With rVV10, we obtain for Li substituting for Ga in beta-GaSe (P63/mmc) (1 in 16) a unit-cell parameter a of 3.874 Å, a c-axis lattice parameter of 15.86 Å, an average distance from the dopant site to its 4 nearest neighbors of 2.527 Å and a change in cell volume per atom of -0.419 %.
With DFT-r2SCAN, we obtain for Fe2Pt2Ni3 (I4/mmm) a unit-cell parameter a of 2.670 Å and a c-axis lattice parameter of 24.58 Å.
With DFT-PBEsol, we obtain for PtCo2Ir2Al5 (Cm) a unit-cell parameter a of 7.462 Å, a lattice parameter b of 4.038 Å, a c-axis lattice parameter of 8.700 Å, a volumetric mass density of 10.77 g/cc, a ⟨d_NN⟩ of 2.515 Å and an average distance from Ir to its 8 nearest neighbors of 2.555 Å.
Calculations on gold replacing zinc in Na2CaZn2O4 (C2/m) (substitution level 1/6) with DFT-r2SCAN yield a unit-cell parameter a of 11.14 Å, a lattice parameter b of 3.366 Å, a c-axis lattice parameter of 8.101 Å, an average distance from the dopant site to its 4 nearest neighbors of 2.289 Å and a change in cell volume per atom of 0.789 %.
Calculations on oxygen replacing fluorine (site 1 of 3) in SrMnF5 (C2/c) (substitution level 1/20) with DFT-r2SCAN (remark: not the ground state) yield a unit-cell parameter a of 9.301 Å, a lattice parameter b of 6.564 Å, a c-axis lattice parameter of 7.972 Å, an average distance from the dopant site to its 2 nearest neighbors of 1.852 Å and a change in cell volume per atom of -2.372 %.
With DFT-r2SCAN, we obtain for gallium replacing palladium in pyrite-type PdSe2 (substitution level 1/8) a unit-cell parameter a of 6.262 Å, an average distance from the dopant site to its 6 nearest neighbors of 2.678 Å and a change in cell volume per atom of 1.195 %.
With DFT-r2SCAN, we obtain for HfTi4C5 (I4/m) a unit-cell parameter a of 6.950 Å and a c-axis lattice parameter of 4.407 Å.
Calculations on Bi substituting for Ru (site 1 of 2) in Ba4Ru3O10 (Cmce) (1 in 6) with DFT-r2SCAN yield a unit-cell parameter a of 5.834 Å, a lattice parameter b of 13.22 Å, a c-axis lattice parameter of 13.88 Å, an average distance from the dopant site to its 6 nearest neighbors of 2.335 Å and a change in cell volume per atom of 6.509 %.
With DFT-r2SCAN, we obtain for In2PbBr6 (R3) a unit-cell parameter a of 7.548 Å and a c-axis lattice parameter of 18.68 Å.
Calculations on Ti2VPd (Ama2) with DFT-r2SCAN yield a unit-cell parameter a of 4.976 Å, a lattice parameter b of 6.984 Å, a c-axis lattice parameter of 6.967 Å, a volumetric mass density of 6.943 g/cc, a ⟨d_NN⟩ of 2.532 Å and an average distance from Pd to its 12 nearest neighbors of 2.765 Å.
Calculations on tungsten replacing niobium in NbB3 (C2/c) (with 8.33% tungsten) with DFT-r2SCAN yield a unit-cell parameter a of 5.343 Å, a lattice parameter b of 3.073 Å, a c-axis lattice parameter of 16.80 Å, an average distance from the dopant site to its 12 nearest neighbors of 2.426 Å and a change in cell volume per atom of -0.481 %.
Calculations on CrPS4 (C2/m) with r2SCAN+rVV10 yield a unit-cell parameter a of 10.86 Å, a lattice parameter b of 7.265 Å, a c-axis lattice parameter of 6.138 Å, a volumetric mass density of 2.898 g/cc, a ⟨d_NN⟩ of 2.100 Å and a cell angle beta (conventional cell) of 92.06 degrees. In experiments on it, a = 10.857, b = 7.248, c = 6.142 Å (powder X-ray diffraction, on the paper's own axes). In experiments on CrPS4 (C2), the density is 2.88 g/cm³ (directly measured density).